Computed values

We ran mBJ on Cd4Mg3ZnTe8 [No. 119] and found that its calculated Eg^dir is 2.312 eV.
When KP2 [No. 227] is calculated with SevenNet-0 (machine-learned potential), the V/N is 19 A^3/atom.
When ScIn2GaO6 [No. 146] is calculated with MACE-MPA-0 (machine-learned potential) (remark: without LO-TO splitting), the top zone-centre optical mode is 612 cm-1.
When Ni2AlAs [No. 31] is calculated with DFT-r2SCAN (remark: doubtful), the total DOS at the Fermi energy is 0.317 states/eV per atom.
We ran DFT-PBE on bcc Fe [Im-3m] and found that its compression modulus is 193 GPa. When it is measured, the bulk modulus is 168.3 GPa (isothermal).
We ran PET-OMat-S (machine-learned potential) on tin difluoride (SnF2) [No. 92] (+1.6% uniaxial strain along [100]) and found that its V/N is 19 A^3/atom. Experimentally, unstrained SnF2 (P212121) has a volume of 18.11 Å³/atom (diffraction).
When ScPb2NbO6 [No. 38] is calculated with vdW-DF (remark: doubtful), the conduction-band effective mass is 1.53 m_0.
When B2 AlPd [Pm-3m] is calculated with SCAN, the ν_VRH is 0.336, the polycrystalline longitudinal sound velocity is 5.779 km s⁻¹, the aggregate shear-wave velocity VS is 2.875 km s⁻¹ and the θD^el is 399.1 K.
When In3GaSbAs3 [No. 25] is calculated with DFT-r2SCAN, the lowest zone-center optical phonon frequency (negative if imaginary) is 44.43 cm-1.
When ordered SnS1.75Se0.25 [No. 156] (+4.5% uniaxial strain along [0001], other dimensions held) is calculated with PBEsol+D3(BJ), the mh* (harmonic average over directions) is 0.515 m_0.
When Ag2GaAlS4 [Ama2] is calculated with PET-MAD-S 1.6 (machine-learned potential), the maximum phonon frequency at Γ (simulation cell) is 447.1 cm-1 and the E − E(I-4 ordering) is 103.0 meV/atom.
When zinc monoxide (ZnO) [No. 194] is calculated with DFT-PBEsol (remark: doubtful: it includes the strain energy of another functional's geometry), the energy difference ΔE with respect to the zincblende phase is 263.2 meV/atom.
We ran DFT-PBE on hexagonal zinc monosulfide and found that its C33 is 117.7 GPa and its C44 is 19.43 GPa. Experiment gives ZnS (P63mc) a C33 of 140 GPa (single crystal, ultrasonic) and a C44 of 28 GPa (single crystal, ultrasonic).
When In3GaAl2Sb6 [No. 115] is calculated with DFT-PBE (remark: doubtful: the gap is so narrow that the bands may be inverted), the mh* (harmonic average over directions) is 0.047 m_0.
We ran PET-MAD-S 1.6 (machine-learned potential) on Sn3SSe2 [No. 71] (remark: without LO-TO splitting) and found that its top zone-centre optical mode is 162 cm-1.
We ran DFT-PBE on GaSc2Al3N6 [No. 38] (remark: doubtful: it includes the strain energy of another functional's geometry) and found that its formation energy from the elements is -1.2 eV atom⁻¹.